Computed values

When orthorhombic CrIn2S4 (Imma) is calculated with r2SCAN, the magnetic moment per atom is 0.54 μB per atom.
When an atomically thin sheet of tetragonal VTe4 (P4/nbm) (layer count 1) is calculated with r2SCAN+D3(BJ), the magnetic moment per atom is 0.25 μB per atom.
When monoclinic NbV3O8 (C2/m) is calculated with PBEsol, the magnetic moment per atom is 0.19 μB per atom.
When tetragonal Ni5Cu4(001) (I4/mmm) (film 5.2 angstroms in thickness) is calculated with PBEsol (remark: doubtful), the magnetic moment per atom is 0.31 μB per atom.
When an atomically thin sheet of rhombohedral MnC2O6 (R-3) (4-layer slab) is calculated with HISS, the magnetic moment per atom is 0.33 μB per atom.
When tetragonal Cs2RhF4Cl2(100) (I4/mmm) (film 3.5 angstroms in thickness) is calculated with WC, the magnetic moment per atom is 0.11 μB per atom.
We ran LDA on hexagonal Mg6MnGa2(10-10) (P-62m) (film 13.9 angstroms in thickness) (remark: not the ground state) and found that its magnetic moment per atom is 0.37 μB per atom.
When a sheet of MnPt3O8 (R-3m) (1 layer) is calculated with HSEsol (remark: not the ground state), the magnetic moment per atom is 0.25 μB per atom.
We ran PBEsol on the (110) surface of MnAuAg (I4mm) (4.7 Å film) and found that its magnetic moment per atom is 1.44 μB per atom.
We ran LDA on tetragonal Fe4Pt3Ni(110) (P4/mmm) (film 5.6 angstroms in thickness) and found that its magnetic moment per atom is 1.73 μB per atom.
When Mn6Ge2P (P-62m) is calculated with LDA (remark: doubtful: the result may owe much to the strain of another method's geometry), the magnetic moment per atom is 1.81 μB per atom.
We ran r2SCAN on trigonal HfZr2Co3(10-10) (P-3m1) (film 7.7 angstroms in thickness) (remark: doubtful) and found that its magnetic moment per atom is 0.36 μB per atom.
When trigonal Co2AgAl(11-20) (P3m1) (film 5.4 angstroms in thickness) is calculated with r2SCAN, the magnetic moment per atom is 0.92 μB per atom.
When trigonal BaNbRhO6(11-20) (P312) (film 10.5 angstroms in thickness) is calculated with r2SCAN, the magnetic moment per atom is 0.11 μB per atom.
We ran BEEF-vdW on an atomically thin sheet of orthorhombic VOF2 (Imm2) (3-layer slab) and found that its magnetic moment per atom is 0.25 μB per atom.
We ran PBEsol on cubic RuCo2Al(110) (Fm-3m) (film 6.1 angstroms in thickness) and found that its magnetic moment per atom is 0.88 μB per atom.
We ran LDA on a slab model of the (100) surface of FePd2Cu (t_film ≈ 8 Å, surface ∥ parent {110}_tet, Ag replacing the outermost Cu) and found that its magnetic moment per atom is 0.95 μB per atom.
We ran WC on cubic TaRhCoZn (F-43m) and found that its magnetic moment per atom is 0.16 μB per atom.
When a slab model of the (100) surface of CrRh8 (~8 Å thick ({110} of the parent cubic lattice), outermost Rh replaced by Au) is calculated with LDA, the magnetic moment per atom is 0.00 μB per atom.
We ran optPBE-vdW on tetragonal TaCo6Al (P4/mmm) and found that its magnetic moment per atom is 0.19 μB per atom.
When the (001) surface of MnFe2Pt8 (C2/m) (11.8 Å film) is calculated with HSE06, the magnetic moment per atom is 1.26 μB per atom.
We ran PBEsol on the (110) surface of GdPtSi (I41md) (7.2 Å film) and found that its magnetic moment per atom is 2.37 μB per atom.
We ran PBEsol on tetragonal Fe2RhAu(100) (I4/mmm) (film 3.8 angstroms in thickness) and found that its magnetic moment per atom is 1.71 μB per atom.
We ran PBEsol on orthorhombic Fe3PtNi4 (Cmmm) and found that its magnetic moment per atom is 1.40 μB per atom.
We ran rev-vdW-DF2 on orthorhombic CuSiO3 (Pmma) (remark: not the ground state) and found that its magnetic moment per atom is 0.20 μB per atom.
We ran HISS on MnFeB2 (Amm2) and found that its magnetic moment per atom is 1.29 μB per atom. In the lab, MnFeB2 (alloy, Pnma) shows a saturation moment per atom of 0.6816 μB (magnetometry).
We ran PBEsol on tetragonal ScHfCoZn(110) (P4mm) (film 6.7 angstroms in thickness) and found that its magnetic moment per atom is 0.00 μB per atom.
When tetragonal TaV2Mn3(110) (P4/mmm) (film 8.2 angstroms in thickness) is calculated with PBEsol (remark: doubtful), the magnetic moment per atom is 0.22 μB per atom.
We ran optB86b-vdW on hexagonal Fe3As(10-10) (P63/mmc) (film 13.0 angstroms in thickness) and found that its magnetic moment per atom is 1.60 μB per atom.
We ran PBEsol on InCrO2 (R-3m) and found that its magnetic moment per atom is 0.72 μB per atom.
When monoclinic VTaO4(001) (P21/c) (film 7.5 angstroms in thickness) is calculated with r2SCAN+D3(BJ), the magnetic moment per atom is 0.33 μB per atom.
We ran HSEsol on orthorhombic BaVS3 and found that its magnetic moment per atom is 0.20 μB per atom.